Simulation summary

When Lu5Sc3Te (space group P-62m) is calculated with GGA-PBE, the volume per atom is 27.2 Å3/atom.
We ran GGA-PBEsol on the (001) surface of FeB (space group Pnma) (7.9 Å film) and found that its surface energy γ is 3.35 J m⁻².
We ran GGA-PBE on the (010) facet of FeB-type zirconium monosilicide (7.6 Å thick film) and found that its work function φ is 3.53 eV.
We ran HSE06@PBE on the (110) facet of CdTe (cadmium telluride) (9.3 Å thick film) and found that its theoretical smallest direct gap is 2.011 eV. In experiments on bulk CdTe (zinc blende, F-43m), the band gap is 1.5 eV.
We ran GGA-PBEsol on the (11-20) facet of CTiZr (space group R3m) (4.8 Å thick film) and found that its density of electronic states g(E) within roughly 0.2 eV on either side of the Fermi level is 1.087 states/eV per atom.
When Cd2HfO6Sn (space group R3) is calculated with GGA-PBEsol, the density is 8.203 g cm⁻³, the average distance from each atom to its closest neighbor is 2.084 Å, the lattice constant a is 5.527 Å, the lattice constant c is 14.19 Å and the average nearest-neighbor distance around Cd (CN = 3) is 2.208 Å.
We ran PBE+D4 on the (110) facet of GaP (gallium phosphide) (9.6 Å thick film) and found that its surface energy γ is 1.10 J m⁻². When the (110) surface of GaP (F-43m) is measured, the surface energy is 1.5 J/m² (single crystal, (110) face, indentation bend fracture).
We ran PET-OMat-S (machine-learned potential) on MoAlSi (space group P3212) and found that its volume per atom is 14.4 Å3/atom.
We ran r²SCAN on NbAs (niobium arsenide) (space group I41md) (remark: doubtful: it includes the strain energy of another functional's geometry) and found that its formation enthalpy is -0.79 eV atom⁻¹.
When the (10-11) facet of corundum-type indium oxide (4.6 Å thick film) is calculated with RPBE, the CBM depth below vacuum is 4.66 eV. When In2O3 (Ia-3) is measured, the electron affinity is 4.5 eV.
We ran LDA on the (100) facet of CoSiTi (space group Pnma) (12.2 Å thick film) and found that its density of electronic states g(E) within roughly 0.2 eV on either side of the Fermi level is 0.958 states/eV per atom.
When ScAlO3 (scandium aluminate) (space group C2/m) is calculated with MACE-MPA-0 (machine-learned potential), the formation enthalpy is -3.43 eV atom⁻¹.
When CdHf (space group P4/nmm) is calculated with PET-MAD-S 1.6 (machine-learned potential), the formation enthalpy is -0.10 eV atom⁻¹.
We ran LDA on Mn3Pt (space group P63/mmc) and found that its volume per atom is 11.2 Å3/atom. When Mn3Pt (Pm-3m) is measured, the volume is 14.08 Å³/atom (diffraction).
We ran LDA on Ir (iridium) and found that its density of electronic states g(E) within roughly 0.4 eV on either side of the Fermi level is 0.915 states/eV per atom.
When a freestanding sheet of CuSe (copper(II) selenide) (space group Pmmn) (3 ML) is calculated with PBE+D3, the work function φ is 4.90 eV.
We ran HSE06+D3(BJ) on the (11-20) facet of CaO2Sr (space group P-6m2) (6.8 Å thick film) and found that its theoretical energy gap is 1.81 eV.
When a neutral Va_Si center (site 1 of 9) in CSi3 (space group P3m1) (C-rich limit, 36-atom supercell) is calculated with PET-MAD-S 1.6 (machine-learned potential), the energy of formation is -0.04 eV.
When MoFe2B4 (space group Immm) is calculated with GGA-PBEsol, the density of electronic states g(E) within roughly 0.2 eV on either side of the Fermi level is 0.530 states/eV per atom, the spin polarization near E_F is -61.66 % and the largest on-site spin moment is 0.710 μB.
When SSeSn (space group I41md) is calculated with r²SCAN+D3(BJ), the theoretical widest band gap in the vicinity of the Fermi level is 0.873 eV and the theoretical electronic gap between occupied and empty levels is 0.873 eV. Experiment gives SSeSn (alloy, P-3m1) a band gap of 1.59 eV (nanostructure, diffuse reflectance).
We ran PET-MAD-S 1.6+D3(BJ) (machine-learned potential) on AgAuK4P2 (space group C2/m) and found that its volume per atom is 26.9 Å3/atom.
We ran GGA-PBEsol on B3NbV2 (space group I4/mmm) (remark: doubtful: it includes the strain energy of another functional's geometry) and found that its formation enthalpy is -0.43 eV atom⁻¹.
We ran r²SCAN on a neutral Va_Al center (next to 3 As and 1 P) in Al2AsP (space group R3m) (28-atom supercell) (remark: doubtful: the moment doesn't fit the electron count, so bands are partly filled on this k-mesh) and found that its total spin moment m_s of the cell is 2.869 μB and its largest on-site spin moment is 0.244 μB.
We ran HSE06@PBE on the (11-20) surface of GaAlPSb (space group R3m) (4.1 Å film) and found that its CBM depth below vacuum is 3.39 eV.